{"compound": "ZrPtS4", "space_group": "C2/m", "system": "-1.5% biaxial strain in the (100) plane", "method": "PET-OMat-S+D3(BJ) (machine-learned potential)", "cell volume per atom [Å3/atom]": 19.8}
{"compound": "TiCoNi2Al2", "space_group": "Amm2", "method": "r²SCAN", "cell volume per atom [Å3/atom]": 12.3}
{"compound": "ordered Ga0.5Al0.5Sb", "space_group": "No. 115", "method": "WC", "cell volume per atom [Å3/atom]": 28.9}
{"compound": "TiAg", "space_group": "No. 187", "system": "under 7.5 GPa", "method": "LDA", "cell volume per atom [Å3/atom]": 15.2, "experimental value": "TiAg (P4/mmm) at ambient pressure: volume 17.17 Å³/atom (diffraction)"}
{"compound": "ordered Hf0.25Zr0.25Ti0.5N", "space_group": "No. 22", "method": "MACE-MPA-0 (machine-learned potential)", "cell volume per atom [Å3/atom]": 10.9}
{"compound": "Sr2Cu3InO7", "space_group": "No. 47", "system": "under 8 GPa", "method": "PBEsol", "cell volume per atom [Å3/atom]": 11.6}
{"compound": "SbTaBi2I2", "space_group": "P-6m2", "method": "PBE+D3(BJ)", "cell volume per atom [Å3/atom]": 28.4}
{"compound": "Al2B2N3P", "space_group": "No. 156", "method": "PBE+D3(BJ)", "cell volume per atom [Å3/atom]": 12.9}
{"compound": "GaYO3", "space_group": "No. 167", "method": "MACE-MPA-0 (machine-learned potential)", "cell volume per atom [Å3/atom]": 11.4}
{"compound": "TaWRu2", "space_group": "Pmmm", "system": "at 15 GPa", "method": "LDA", "cell volume per atom [Å3/atom]": 14.2}
{"compound": "Li4SrSe2Br2", "space_group": "P4/mmm", "method": "SevenNet-0+D3(BJ) (machine-learned potential)", "cell volume per atom [Å3/atom]": 24.1}
{"compound": "MgPbBi2", "space_group": "P4/mmm", "system": "-2.4% biaxial strain in the (001) plane", "method": "PBEsol", "cell volume per atom [Å3/atom]": 27.6}